Simulation summary

Within PBEsol, Hf2Pd in I4/mmm (+0.5% biaxial strain in the (001) plane) is found to have a volume of 18.9 Å³ per atom. When unstrained Hf2Pd (I4/mmm) is measured, the volume is 19.48 Å³/atom (diffraction).

Within PBEsol, rock-salt strontium sulfide in Fm-3m is found to have an elastic constant C44 of 26.20 GPa, a Poisson's ratio (Hill average) of 0.233, a longitudinal speed of sound in a polycrystal of 5.160 km/s, a transverse speed of sound in a polycrystal of 3.044 km/s and an elastic Debye temperature of 336.6 K.

Within PBEsol, W2Ag in I4/mmm is found to have a resistivity times mean free path, ρλ (along c) of 12.35 10⁻¹⁶ Ω m².

Ge2SiC in P-4m2 (-3% isotropic strain within the (001) plane) was studied in PBE, where its density of states within about 0.2 eV of the Fermi level equals 0.093 states/eV per atom, its energy relative to the unstrained cell equals 20.13 meV/atom and its mean in-plane stress, positive in tension equals -6.535 GPa.

Within PET-OMAD-S (machine-learned potential), TiVSiGe in Cmm2 is found to have a volume of 14.1 Å³ per atom.

platinum (Pt) was studied in PBEsol, where its density equals 21.55 g/cm³, its mean distance to the nearest neighbour equals 2.770 Å, its lattice constant a equals 3.918 Å and its mean distance from the Pt site to its 12 nearest neighbours equals 2.770 Å. As measured, it has a density of 21.45 g/cm³ (pure) and a = 3.931 Å (fcc, 298 K).

Within RPBE, aluminum (Al) is found to have a density of states within about 0.2 eV of the Fermi level of 0.382 states/eV per atom and a mean Fermi velocity of 14.81 10⁵ m/s.

Within PET-OMat-S (machine-learned potential), YScIn2N4 in P4mm is found to have a volume of 13.2 Å³ per atom.

Within PBEsol, Ge3Si in P-4m2 (+4.5% uniaxial strain parallel to [001]) is found to have a bulk modulus of 67 GPa.

Within PBEsol, zinc selenide (ZnSe) (-1% isotropic strain within the (001) plane) is found to have a volume of 22.1 Å³ per atom. Experiment gives unstrained ZnSe (F-43m) a volume of 22.76 Å³/atom (diffraction).

Within GLLB-SC, sphalerite (zinc sulfide) is found to have a mean electron mass of 0.20 electron masses. Experiment gives ZnS (F-43m) an electron mass of 0.34 m_e (cubic).

Within PET-OMAD-S (machine-learned potential), zinc-blende InSb in F-43m is found to have a volume of 34.6 Å³ per atom. As measured, it has a volume of 34.12 Å³/atom (diffraction).

CsCl-type YZn was studied in r2SCAN, where its density of states within about 0.2 eV of the Fermi level equals 0.901 states/eV per atom, its mean Fermi velocity equals 3.792 10⁵ m/s, its Drude plasma energy (mean over directions) equals 4.561 eV and its resistivity times mean free path, ρλ (mean over directions) equals 10.76 10⁻¹⁶ Ω m².

Within LDA, rhombohedral germanium selenide is found to have a volume of 21.3 Å³ per atom. In experiments on GeSe (Pnma), the volume is 22.91 Å³/atom (diffraction).

Within PBEsol, SnSi7 in I-42m (same cell size and shape as GeSi7) is found to have a computed smallest direct gap of 0.402 eV.

TiTaAl2 in Pmmm was studied in WC, where its density of states within about 0.2 eV of the Fermi level equals 0.630 states/eV per atom and its mean Fermi velocity equals 4.219 10⁵ m/s.

magnesium germanium nitride (MgGeN2) in R-3m was studied in SevenNet-l3i5 (machine-learned potential), where its elastic constant C44 equals 79.31 GPa, its Poisson's ratio (Hill average) equals 0.289, its longitudinal speed of sound in a polycrystal equals 7.462 km/s, its transverse speed of sound in a polycrystal equals 4.065 km/s and its elastic Debye temperature equals 630.9 K.

Within r2SCAN, L12 scandium trialuminide (+1.6% isotropic strain within the (111) plane) is found to have a density of states within about 0.2 eV of the Fermi level of 0.315 states/eV per atom, a mean Fermi velocity of 7.499 10⁵ m/s, a Drude plasma energy (mean over directions) of 5.852 eV, a Drude plasma energy (in the basal plane) of 5.849 eV, a Drude plasma energy (along c) of 5.856 eV and a resistivity times mean free path, ρλ (mean over directions) of 13.33 10⁻¹⁶ Ω m².

Within GW (G₀W₀@PBE), boron nitride (BN) in F-43m (2 GPa) is found to have a computed smallest direct gap of 11.07 eV. In the lab, BN (hexagonal (layered), P63/mmc) shows a smallest direct gap of 6.42 eV (film, 300 K, photocurrent excitation spectroscopy).

cubic diamond (carbon) (+1.6% uniaxial strain parallel to [001]) was studied in MEAM (force field), where its volume equals 5.6 Å³ per atom. As measured, unstrained C (Fd-3m) has a volume of 5.67 Å³/atom (diffraction).

Within WC, WMoC2 in P-6m2 is found to have a density of states within about 0.2 eV of the Fermi level of 0.177 states/eV per atom and a mean Fermi velocity of 5.496 10⁵ m/s.

indium phosphide (InP) (+1.5% uniaxial strain parallel to [001]) was studied in LDA (VWN), where its computed band gap equals 0.37 eV. Experimentally, unstrained InP (cubic (-43m), F-43m) has a band gap of 1.35 eV.

Within PET-OMAD-S (machine-learned potential), γ-TiCu is found to have an energy of formation of -0.16 eV per atom. Experimentally, it has a formation enthalpy of -19.2 kJ/mol (powder, high-temperature calorimetry).

NbMo2Pt in P4_2/mmc was studied in r2SCAN+SOC, where its density of states within about 0.2 eV of the Fermi level equals 1.148 states/eV per atom.